First-principles data

| Formula | Symmetry | Case | Theory | Remark | Result | measured |
|---|---|---|---|---|---|---|
| Mg6OsS6O2 | I4/mmm | - | HSE03 | - | calculated band gap E_g 1.59 eV | - |
| Ga4GeSb2Se | I-42m | - | HSE06 | - | calculated lowest direct bandgap 0.633 eV; directionally averaged hole effective mass (harmonic mean) 0.102 mₑ | - |
| SnBi2ZrO6 | R3 | applied [0001]–[1-100] shear of +4.5% | HSE06 | - | calculated lowest direct bandgap 3.022 eV; energy difference ΔE with respect to the unstrained lattice -0.438 meV/atom; τ 0.200 GPa | - |
| Cd2As3I | C2/c | - | HSE06@PBE | - | calculated band gap E_g 1.32 eV | - |
| Mo3Rh | Pm-3n | - | SCAN+rVV10 | - | density of states within about 0.2 eV of the Fermi energy 1.217 states/eV per atom | - |
| Sr2WInO6 | Fm-3m | - | HLE17 | doubtful: the average over energy may be far from the value at the Fermi level itself, and can even change the other way | density of states within about 0.2 eV of the Fermi energy 0.842 states/eV per atom | - |
| LaOsAl4 | Pmma | - | rMS-RPBEl | doubtful: it includes the strain energy of another functional's geometry | enthalpy of formation -0.51 eV per atom | - |
| CF3I | Cmce | at 1 GPa | rVV10 | doubtful: the result may have an error that comes from the set-up or the analysis | average electron effective mass 7.29 mₑ | - |
| CrCo3S6 | R-3 | - | MACE-MPA-0 (machine-learned potential) | - | elastic tensor component C44 44.50 GPa; isotropic Poisson ratio (VRH) 0.247; polycrystalline P-wave velocity 5.485 km s⁻¹; polycrystalline shear wave velocity 3.179 km s⁻¹; Debye temperature Θ_D from the average sound velocity 422.7 K | - |
| WPd2Pt | I4/mmm | biaxially strained by +4.5% in the (001) plane | PBEsol | - | V/N 15.2 Å³/atom | - |
| CoPd5 | Cmmm | up-up-down spin configuration | r2SCAN-L | doubtful: the run may have ended in a false, metastable or unconverged electronic or spin state | E − E(parallel-spin start) 26.25 meV per Co atom | - |
| MgHg2ZnSe4 | R3m | - | SCAN+rVV10 | - | V/N 26.4 Å³/atom | - |
| NiAg | Pmma | - | PBEsol+SOC | - | density of states within about 0.2 eV of the Fermi energy 1.371 states/eV per atom; largest on-site spin moment 0.248 Bohr magnetons; magnitude of the largest atomic orbital magnetic moment 0.033 Bohr magnetons | - |
| TaV2N3 | R32 | - | r²SCAN | - | bulk modulus K 351 GPa | - |
| RuCo2NiRh2Al6 | Pmm2 | - | HSE06 | - | density of states within about 0.4 eV of the Fermi energy 0.187 states/eV per atom | - |
| AuCu2Sn4 | C2/m | - | r²SCAN | - | calculated band gap E_g 0.00 eV | - |
| Y2ScZn6Al6 | Fmmm | +1.2% uniaxial strain parallel to [001] | HISS | - | V/N 18.1 Å³/atom | - |
| Cd2SeTe | P3m1 | - | MACE-MPA-0 (machine-learned potential) | - | VRH shear modulus G 12.62 GPa; E_VRH 33.90 GPa; elastic tensor component C11 54.40 GPa; elastic tensor component C12 29.98 GPa; elastic tensor component C13 23.16 GPa; elastic tensor component C33 62.48 GPa | - |
| MgSnSb2 | I-42d | - | PBEsol+D3(BJ) | doubtful: it includes the strain energy of another functional's geometry | enthalpy of formation -0.03 eV per atom | - |
| Ca2HfNbSe6 | P4/mmm | - | HSE06 | - | calculated band gap E_g 0.00 eV | - |
| Ti3Cr2C2N3 | I4mm | - | LDA | - | density of states within about 0.2 eV of the Fermi energy 0.515 states/eV per atom; spin polarisation near the Fermi level 8.12 %; largest on-site spin moment 2.146 Bohr magnetons | - |
| SnH3BrClF | Pnma | - | r2SCAN+D3(BJ) | - | density ρ 2.867 g/cm^3; nearest-neighbor distance averaged over all atoms 1.893 angstrom; a-axis length 10.65 angstrom; length of lattice vector b 7.041 angstrom; unit-cell parameter c 7.913 angstrom; average nearest-neighbor distance at the 3-coordinate Sn site 1.694 angstrom | - |
| C16H30Si2 | P-1 | at 0.5 GPa | rVV10 | - | V/N 8.6 Å³/atom | C16H30Si2 (P-1) at ambient pressure: volume 9.78 Å³/atom (178 K, diffraction) |
| HfFeIr2 | P4/mmm | - | PBEsol | - | polycrystalline P-wave velocity 4.813 km s⁻¹; polycrystalline shear wave velocity 2.621 km s⁻¹; Debye temperature Θ_D from the average sound velocity 356.8 K | - |